DFT (PBE) run on HfTiC₂ (P4/mmm, tetragonal) finished: elastic constant C33 = 513.3 GPa, elastic constant C44 = 162.9 GPa, Drude plasma energy (mean over directions) = 3.503 eV, Drude plasma energy (in the basal plane) = 3.460 eV, Drude plasma energy (along c) = 3.587 eV, resistivity times mean free path, ρλ (mean over directions) = 25.25 10⁻¹⁶ Ω m²
DFT (PBEsol) run on GaAlP2 (P3m1) finished: elastic constant C33 = 180.6 GPa, elastic constant C44 = 38.59 GPa, Poisson's ratio (Hill average) = 0.265, Vickers hardness (empirical estimate) = 7.218 GPa, longitudinal speed of sound in a polycrystal = 6.783 km/s, transverse speed of sound in a polycrystal = 3.838 km/s
DFT (PBEsol) run on aluminum nitride finished: elastic constant C33 = 356.6 GPa, elastic constant C44 = 112.0 GPa, Poisson's ratio (Hill average) = 0.251, Vickers hardness (empirical estimate) = 18.16 GPa, longitudinal speed of sound in a polycrystal = 10.54 km/s, transverse speed of sound in a polycrystal = 6.077 km/s; vs experiment: C33 395 GPa (hexagonal, single crystal, 298 K), C44 118 GPa (hexagonal, single crystal, 298 K), Poisson's ratio 0.25 (ceramic, hot-pressed), Vickers hardness 1200 kgf/mm² (hexagonal), longitudinal speed of sound 10.92 km/s (single crystal, average of measured single-crystal elastic constants), transverse speed of sound 6333 m/s (wurtzite)
RPBE run on Sc3AlO6 (R3) finished: elastic constant C33 = 246.9 GPa, elastic constant C44 = 83.30 GPa, Poisson's ratio (Hill average) = 0.287, longitudinal speed of sound in a polycrystal = 8.595 km/s, transverse speed of sound in a polycrystal = 4.700 km/s, elastic Debye temperature = 696.0 K
DFT (PBE) run on rhombohedral germanium selenide finished: elastic constant C33 = 33.91 GPa, elastic constant C44 = 27.50 GPa, Poisson's ratio (Hill average) = 0.221, longitudinal speed of sound in a polycrystal = 3.570 km/s, transverse speed of sound in a polycrystal = 2.137 km/s, elastic Debye temperature = 245.2 K
DFT-LDA run on ScInAlN₃ (P3m1, trigonal) finished: elastic constant C33 = 459.1 GPa, elastic constant C44 = 119.2 GPa, Poisson's ratio (Hill average) = 0.252, longitudinal speed of sound in a polycrystal = 8.198 km/s, transverse speed of sound in a polycrystal = 4.721 km/s, elastic Debye temperature = 713.5 K
PBE+D3(BJ) run on TiS2 (P63mc) finished: elastic constant C33 = 49.26 GPa, elastic constant C44 = 9.33 GPa
DFT-LDA run on Ca₂AlTaO₆ (P4/mmm, tetragonal) finished: elastic constant C33 = 353.0 GPa, elastic constant C44 = 83.62 GPa
DFT (PBEsol) run on MgHfO3 (R3c) finished: elastic constant C33 = 256.9 GPa, elastic constant C44 = 95.58 GPa, Poisson's ratio (Hill average) = 0.267, longitudinal speed of sound in a polycrystal = 6.256 km/s, transverse speed of sound in a polycrystal = 3.528 km/s, elastic Debye temperature = 520.1 K
PBE+D3(BJ) run on lithium hexafluorostannate (P3̄1m, trigonal) finished: elastic constant C33 = 121.6 GPa, elastic constant C44 = 48.17 GPa, Poisson's ratio (Hill average) = 0.244, longitudinal speed of sound in a polycrystal = 5.255 km/s, transverse speed of sound in a polycrystal = 3.059 km/s, elastic Debye temperature = 455.2 K
DFT (PBE) run on SrMg2Sb2 (P-3m1) finished: elastic constant C33 = 65.02 GPa, elastic constant C44 = 26.77 GPa
DFT (PBEsol) run on Cd₂SSe (P4̄m2, tetragonal) finished: elastic constant C33 = 71.95 GPa, elastic constant C44 = 22.15 GPa, Poisson's ratio (Hill average) = 0.391, longitudinal speed of sound in a polycrystal = 3.902 km/s, transverse speed of sound in a polycrystal = 1.650 km/s, elastic Debye temperature = 187.2 K
r2SCAN meta-GGA run on Ge₃C (P4̄m2, tetragonal) finished: elastic constant C33 = 200.1 GPa, elastic constant C44 = 95.27 GPa, Poisson's ratio (Hill average) = 0.208, Vickers hardness (empirical estimate) = 11.62 GPa, longitudinal speed of sound in a polycrystal = 6.098 km/s, transverse speed of sound in a polycrystal = 3.701 km/s
rev-vdW-DF2 run on 2H-tungsten diselenide finished: elastic constant C33 = 50.04 GPa, elastic constant C44 = 17.17 GPa, Poisson's ratio (Hill average) = 0.201; vs experiment: WSe2 (2H, P63/mmc): C33 52.1 GPa (few layers, 300 K, Raman spectroscopy with linear chain analysis), C44 18.6 GPa (few layers, 300 K, Raman spectroscopy with linear chain analysis)
DFT (PBEsol) run on lanthanum oxide (P4̄m2, tetragonal) finished: elastic constant C33 = 162.9 GPa, elastic constant C44 = 24.37 GPa, Poisson's ratio (Hill average) = 0.324, longitudinal speed of sound in a polycrystal = 5.004 km/s, transverse speed of sound in a polycrystal = 2.554 km/s, elastic Debye temperature = 324.3 K; vs experiment: La2O3 (P-3m1): Debye temperature 433 K
DFT (PBE) run on Ba2ZrPbO6 (P4/mmm) finished: elastic constant C33 = 233.5 GPa, elastic constant C44 = 69.93 GPa